First-principles data

## hafnium copper silver sulfide Hf₃Cu₂AgS₈ [R3̄m, rhombohedral]
PBEsol results
remark: without LO-TO splitting
top optical phonon: 380 cm⁻¹

## 21H-SiC [P3m1], -2% biaxial strain in the (0001) plane
PBEsol results
volume: 10 Å³ per atom
experimental value: unstrained SiC (R3m): volume 10.33 Å³/atom (diffraction)

## bismuthinite (bismuth(III) sulfide), +3% biaxial strain in the (100) plane
LDA results
hole mass (harmonic mean over directions): 1.683 m_e

## Ge₃S₂Te₄ [P3m1, trigonal]
r²SCAN+D3(BJ) results
energy of formation: 0.0 eV per atom

## BaCa2Ag3O6 [C2/m]
r2SCAN results
density: 6.043 g/cm³
mean distance to the nearest neighbour: 2.200 Å
lattice constant a: 9.088 Å
lattice constant b: 5.920 Å
lattice constant c: 6.680 Å
β of the conventional cell: 103.0 °

## ZnSc2GeO6 [P-3m1]
rev-vdW-DF2 results
bulk modulus: 100 GPa

## manganese cobalt indium nitride Mn₂CoInN [P4/mmm, tetragonal], +2% biaxial strain in the (001) plane
MN15-L results
net moment: 1.5 μB per atom

## RbIF [I4/mmm, tetragonal]
r2SCAN results
shear modulus (Hill average): 4.89 GPa
Young's modulus (Hill average): 13.59 GPa
elastic constant C11: 32.61 GPa
elastic constant C12: 7.92 GPa
elastic constant C13: 12.99 GPa

## CoAu3 [Pm-3m], on the lattice of CoPt3
PET-OMat-S (machine-learned potential) results
longitudinal speed of sound in a polycrystal: 4.054 km/s
transverse speed of sound in a polycrystal: 1.578 km/s
elastic Debye temperature: 217.7 K

## Pd6Au5In [P2/m]
r2SCAN results
bulk modulus: 162 GPa

## calcium lanthanum indium sulfide Ca₂LaInS₄ [P2/m, monoclinic], +2.4% biaxial strain in the (001) plane
HSE06 results
computed band gap: 0.6 eV

## Cr₂OSBr₂ [Pmmn, orthorhombic]
rVV10 results
net moment: 1.0 μB per atom

## intermetallic V₃Mo₂Cr₄ [P3̄m1, trigonal], at 10 GPa
r2SCAN results
computed band gap: 0.0 eV

## intermetallic TiPdNiAl [P6̄m2, hexagonal], on the lattice of HfPdNiAl
PBEsol results
density of states within about 0.2 eV of the Fermi level: 0.782 states/eV per atom

## FeCo15Ni4 [P4/mmm], at 7.5 GPa
r2SCAN results
lattice constant a: 3.467 Å
lattice constant c: 17.31 Å
density: 9.373 g/cm³
mean distance to the nearest neighbour: 2.437 Å
shortest distance from Fe to its first shell of neighbours: 2.451 Å
longest distance from Fe to its first shell of neighbours: 2.484 Å

## neptunium trihydride [P3̄m1, trigonal], +3.6% biaxial strain in the (0001) plane
GAM results
remark: doubtful: the average over energy may be far from the value at the Fermi level itself, and can even change the other way
density of states within about 0.4 eV of the Fermi level: 0.965 states/eV per atom

## molybdenum sesquisulfide [P2₁/m, monoclinic], +0.75% biaxial strain in the (001) plane
PBEsol results
volume: 16 Å³ per atom
experimental value: unstrained Mo2S3 (P21/m): volume 16.48 Å³/atom (diffraction)

## hafnium cobalt germanide HfCo₄Ge₃ [I4/mmm, tetragonal]
HSEsol results
remark: doubtful: it relaxed to a cell whose proportions differ from the given one's by over 8%
lowest optical phonon at the zone centre (negative if imaginary): 94.89 cm⁻¹

## Ca3HgO [Pm-3m]
PBEsol results
remark: doubtful
transverse speed of sound in a polycrystal: 2.599 km/s
elastic Debye temperature: 306.8 K

## C₄F₆ [R3̄m, rhombohedral], +3% biaxial strain in the (0001) plane
HSE06+D3 results
density: 1.824 g/cm³
mean distance to the nearest neighbour: 1.312 Å
shortest distance from F to its first shell of neighbours: 1.342 Å
longest distance from F to its first shell of neighbours: 1.342 Å
strain normal to the (0001) plane: -0.086 %

## VTl₂SCl₅ [I4mm, tetragonal], +3% biaxial strain in the (001) plane, other dimensions held
HSE06 results
computed band gap: 2.1 eV

## Sb₄GaAs₅ [I4̄, tetragonal]
PET-OMat-S (machine-learned potential) results
volume: 28 Å³ per atom

## Nb2MoO8 [C2/m]
LDA results
volume: 14 Å³ per atom

## yttrium vanadium oxide YVO₃ [Pm3̄m, cubic]
v2-sregTM results
density of states within about 0.2 eV of the Fermi level: 0.671 states/eV per atom
spin polarisation near the Fermi level: 70.58 %

## intermetallic ZrMnIr [Imma, orthorhombic], -0.75% biaxial strain in the (001) plane
MACE-MPA-0 (machine-learned potential) results
energy relative to the unstrained cell: 1.530 meV/atom
mean in-plane stress, positive in tension: -2.051 GPa

## ThBi [Imma]
HSE06 results
computed band gap: 0.0 eV

## magnesium cadmium zinc sulfide Mg₂CdZnS₄ [P3m1, trigonal], P3m1 order with 30% unlike pairs
PBEsol results
energy of formation: -1.0 eV per atom

## platinum disulfide [R3̄m, rhombohedral], at 6 GPa
DD-r²SCANH results
computed band gap: 1.4 eV
experimental value: PtS2 (P-3m1) at ambient pressure: band gap 0.95 eV

## palladium gold antimonide PdAu₃Sb₆ [P3m1, trigonal]
r2SCAN results
density of states within about 0.2 eV of the Fermi level: 0.548 states/eV per atom

## intermetallic Co₂Pt₃Ni₃ [Pm, monoclinic]
EAM (force field) results
volume: 12 Å³ per atom

## intermetallic Nb₁₅Cr [Cmmm, orthorhombic]
MACE-MPA-0 (machine-learned potential) results
energy of formation: 0.0 eV per atom

## intermetallic PdNi₆ [R3̄m, rhombohedral]
EAM (force field) results
remark: without LO-TO splitting
top optical phonon: 308 cm⁻¹